Computed values

Compound & Space group & System & experiment & Method & Remark & Ionization energy [eV] \\
\hline
YScInN$_3$ & - & (110) surface slab, ~10 Å thick & - & LDA & - & 4.08 \\
ordered Ba$_{0.5}$Sr$_{0.5}$O & No. 123 & (110) facet, t$_{film}$ = 10.9 Å & - & PBE & - & 3.05 \\
ordered InP$_{0.5}$As$_{0.5}$ & No. 160 & (11$\bar{2}$0) facet, t$_{film}$ = 8.6 Å & - & PW91 & - & 5.11 \\
Al$_3$PAsSb & No. 8 & (010) facet, t$_{film}$ = 8.2 Å & - & r2SCAN & - & 5.58 \\
CdCaAsCl & P-6m2 & (11-20) surface, 4.7 Å film & - & PBE & - & 4.74 \\
ordered Ba$_{0.5}$Sr$_{0.5}$F$_2$ & No. 129 & (100) facet, t$_{film}$ = 8.4 Å & - & RPBE & - & 6.27 \\
LiOH & No. 129 & two-dimensional structure, thickness 1 layer & - & r²SCAN+D4 & - & 5.43 \\
HfPtSSe$_3$ & No. 6 & two-dimensional structure, thickness 1 layer & - & LDA & doubtful & 5.56 \\
rhombohedral GeSe & No. 160 & two-dimensional structure, 3 layers thick & GeSe (orthorhombic (GeS-type, Pnma)): ionisation energy = 5.47 eV (photoemission) & rSCAN & doubtful: the k-points may have missed a band edge, or a crossing of bands & 3.63 \\
KYF$_4$ & No. 166 & (11$\bar{2}$0) facet, t$_{film}$ = 7.9 Å & - & PBEsol & - & 7.65 \\
Na$_3$YCl$_6$ & No. 148 & (11$\bar{2}$0) facet, t$_{film}$ = 3.5 Å & - & PBE & - & 6.50 \\
SrCu$_2$O$_3$ & No. 65 & (100) facet, t$_{film}$ = 4.0 Å & - & PBE & - & 4.50 \\
Pt$_4$Tl$_2$Bi$_3$I$_3$ & No. 8 & two-dimensional structure, 2 layers thick & - & LDA & doubtful & 4.69 \\
ordered Hf$_{0.6}$Zr$_{0.4}$S$_2$ & No. 12 & two-dimensional structure, 2 layers thick & - & rSCAN & - & 6.72 \\
ScTlS2 & P63/mmc & (11-20) surface, 5.6 Å film & - & r2SCAN & - & 4.66 \\
GeCrTe$_3$ & - & v$_\text{Te}^{0}$ defect in a sheet, simulation box of 30 atoms & - & r2SCAN & doubtful & 5.34 \\
ordered GaTe$_{0.5}$Se$_{0.5}$ & No. 156 & two-dimensional structure, 2 layers thick & - & r2SCAN & doubtful & 5.04 \\
Cd2AsBr & P3m1 & (11-20) surface, 8.9 Å film & - & PBEsol+D3(BJ) & - & 5.18 \\
4H-Ge & - & (0001) facet, 20.0 Å slab, dangling bonds saturated with H & - & HSE06 & - & 4.60 \\
In2GaSb2As & Cm & (010) surface, 9.0 Å film & - & r²SCAN+D4 & - & 4.94 \\
GaAl4P5 & I-4 & (100) surface, 17.3 Å film & - & PBEsol & - & 5.58 \\
β-Si$_3$N$_4$ & - & (0001) facet, t$_{film}$ = 7.3 Å & - & PBE & - & 5.79 \\
CdCl2-type CoCl2 & R-3m & sheet, 1 layer & - & WC & - & 6.19 \\
YIn2GaN4 & Cm & (010) surface, 8.9 Å film & - & HSE06@PBE & - & 5.13 \\
ordered Ge$_{0.75}$Si$_{0.25}$ & No. 186 & (10$\bar{1}$0) facet, 10.4 Å slab, dangling bonds saturated with H & - & PBE & - & 4.45 \\
CrTaO4 & I41md & (110) surface, 7.0 Å film & - & PBEsol & - & 6.04 \\
CdGeBr$_6$ & - & two-dimensional structure & - & PBE & - & 6.90 \\
AsP & No. 160 & (11$\bar{2}$0) facet, t$_{film}$ = 12.7 Å & - & LDA & - & 5.00 \\
InAlN2 & P3m1 & (11-20) surface, 9.9 Å film & - & PBE & - & 5.16 \\
Sn$_3$Ge$_5$S$_4$Se$_4$ & No. 6 & two-dimensional structure, 2 layers thick & - & PBE0@PBE & doubtful & 5.33 \\
CaMgO$_4$ & No. 14 & (001) facet, t$_{film}$ = 7.7 Å & - & LDA & - & 4.89 \\
zinc-blende ZnS & F-43m & (110) surface, 5.8 Å film & ionisation energy = 7.5 eV ((110) face, photoemission) & PBE & - & 6.03 \\